DFT results

PET-OMat-S (machine-learned potential) predicts that Mn$_{2}$Fe$_{3}$Co$_{7}$ (Fmmm) has a formation energy from the elements of 0.05 eV atom⁻¹. GGA-PBE predicts that GaSn$_{3}$ (Fm$\bar{3}$m) (P = 6 GPa) has a lattice constant a of 7.226 Å, a mass density of 7.498 g/cm3, a mean nearest-neighbour distance of 3.129 Å, a shortest center-to-vertex distance in the Sn coordination polyhedron of 3.129 Å, a maximum distance from Sn to its first-shell neighbors of 3.129 Å and a dilatation ΔV/V of -10.01 %. GFN1-xTB (tight binding) gives AlB$_{3}$N$_{4}$ (Imm2) (P = 2 GPa) (remark: doubtful) an orientationally averaged effective hole mass (harmonic average) of 1.321 m₀. PBE+D3 predicts that double perovskite Cs$_{2}$AgInBr$_{6}$ has a c$_{44}$ of 11.87 GPa and a Poisson's ratio (Voigt–Reuss–Hill average) of 0.324. r²SCAN predicts that vacancy-ordered double perovskite Rb$_{2}$SnBr$_{6}$ (-2.25% equibiaxial strain in (001), other strain components zero) (remark: doubtful) has an orientationally averaged effective hole mass (harmonic average) of 1.052 m₀. GGA-PBEsol predicts that LaF$_{3}$ (P$\bar{3}$m1) (P = 12 GPa) has a lowest zone-centre optic mode frequency (negative when imaginary) of 72.05 cm⁻¹. GGA-PBE predicts that SrY$_{2}$Si$_{2}$ (P4mm) has a formation energy from the elements of -0.27 eV atom⁻¹. r²SCAN predicts that Fe3AlC (Pm-3m) (on the lattice of Ti3AlC) has a DOS near E$_{F}$ (about ±0.2 eV) of 1.021 states/eV per atom, a spin polarization near E$_{F}$ of -65.48 % and a maximum spin magnetic moment on a single atom of 2.834 μB. GGA-PBE predicts that BaHgSe2 (R-3m) has a formation energy from the elements of -1.09 eV atom⁻¹. MACE-MPA-0 (machine-learned potential) predicts that Ba$_{3}$Fe$_{2}$O$_{5}$S (P4/mmm) has a lowest zone-centre optic mode frequency (negative when imaginary) of 52.72 cm⁻¹. GGA-PBEsol predicts that PtNiAl$_{3}$ (P3m1) (P = 8 GPa) has a DOS near E$_{F}$ (about ±0.2 eV) of 0.202 states/eV per atom. LDA predicts that TiPtS$_{2}$Se$_{2}$ (P$\bar{3}$m1) ((0001) in-plane biaxial strain of +1%) (remark: doubtful) has a DOS near E$_{F}$ (about ±0.2 eV) of 0.304 states/eV per atom. GGA-PBE gives TaVS5 (I4mm) a lattice constant a of 6.329 Å, a lattice parameter c of 11.19 Å, a mass density of 2.907 g/cm3, a mean nearest-neighbour distance of 2.240 Å, a shortest center-to-vertex distance in the V coordination polyhedron of 2.192 Å and a maximum distance from V to its first-shell neighbors of 2.258 Å. When K2PdC2 (P-3m1) is measured, the optical gap is 2.55 eV (at the absorption edge's inflection point, at an unstated temperature, by diffuse reflectance, on a powder). GW (G0W0@LDA) predicts that K$_{2}$PdC$_{2}$ (P$\bar{3}$m1) has a calculated energy gap of 1.97 eV. Experimentally, AlAs (F-43m) has a volume of 22.67 Å³/atom (diffraction). RPBE gives rock-salt AlAs a mean atomic volume of 19.1 Å^3/atom. GGA-PBEsol gives BaTeSe (Fmmm) ((010) in-plane biaxial strain of -0.5%) a lattice constant a of 8.743 Å, a unit-cell parameter b of 9.592 Å, a lattice parameter c of 9.693 Å, a mass density of 5.620 g/cm3, a mean nearest-neighbour distance of 2.872 Å and a shortest center-to-vertex distance in the Te coordination polyhedron of 2.754 Å. GGA-PBE predicts that ZrVN$_{2}$ (P4/mmm) has a mean atomic volume of 10.8 Å^3/atom. PET-OMat-S+D3(BJ) (machine-learned potential) gives TaSbV$_{2}$O$_{10}$ (P4) ((001) in-plane biaxial strain of +0.8%) a mean atomic volume of 13.2 Å^3/atom. rigid-ion Morse (force field) predicts that BaSr$_{2}$Sn$_{3}$O$_{9}$ (P$\bar{3}$m1) (remark: without LO-TO splitting) has a top zone-centre optical mode of 829 cm⁻¹. PET-MAD-S 1.6 (machine-learned potential) gives ordered In$_{0.75}$Ga$_{0.25}$Te (I$\bar{4}$2m) a mean atomic volume of 32.0 Å^3/atom. r2SCAN+rVV10 predicts that Si$_{3}$Ge$_{2}$Sn (P3m1) has a DOS near E$_{F}$ (about ±0.2 eV) of 0.054 states/eV per atom. SevenNet-l3i5 (machine-learned potential) gives ordered Hf$_{0.5}$Zr$_{0.5}$N (P4/mmm) ((001) in-plane biaxial strain of +3%) (remark: without LO-TO splitting) a top zone-centre optical mode of 465 cm⁻¹. GGA-PBE gives CuPt-ordered Ga$_{0.5}$Al$_{0.5}$As (+3% [0001] uniaxial strain) a mean atomic volume of 24.2 Å^3/atom. LDA gives ordered NbMoSe$_{2.5}$Te$_{1.5}$ (Pm) (uniaxial [001] strain of +1.6%, laterally clamped) a DOS near E$_{F}$ (about ±0.4 eV) of 0.448 states/eV per atom. GGA-PBEsol predicts that MnCoAgSn (F$\bar{4}$3m) (remark: doubtful: it includes the strain energy of another functional's geometry) has a formation energy from the elements of 0.25 eV atom⁻¹. SevenNet-l3i5 (machine-learned potential) gives GaVS$_{4}$ (Cmmm) (P = 2.5 GPa) a mean atomic volume of 18.8 Å^3/atom. GGA-PBEsol gives Ga3AlN4 (Pm) (+1.2% uniaxial strain along [010]) an orientationally averaged effective hole mass (harmonic average) of 0.582 m₀, an energy relative to the unstrained structure of 1.389 meV per atom and an applied uniaxial stress (σ > 0 for tension) of 3.477 GPa. GGA-PBEsol predicts that ordered Zn$_{0.75}$Hg$_{0.25}$S$_{0.75}$Se$_{0.25}$ (Pm) has an orientationally averaged effective hole mass (harmonic average) of 0.251 m₀. r2SCAN+rVV10 predicts that Sn$_{3}$Zr$_{2}$TiO$_{9}$ (Amm2) has an orientationally averaged effective hole mass (harmonic average) of 0.531 m₀. GGA-PBEsol predicts that GaAlCO (P3m1) (P = 10 GPa) (remark: doubtful: the average over energy may be far from the value at the Fermi level itself, and can even change the other way) has a DOS near E$_{F}$ (about ±0.2 eV) of 0.114 states/eV per atom. In the lab, TiO2 (P42/mnm) shows a volume of 10.41 Å³/atom (diffraction). rSCAN predicts that rutile (TiO$_{2}$) has a mean atomic volume of 10.4 Å^3/atom. PET-MAD-S 1.6 (machine-learned potential) gives Cd$_{3}$BiAs (Cmme) (remark: doubtful: it relaxed to a cell whose proportions differ from the given one's by over 8%) an incompressibility of 38 GPa.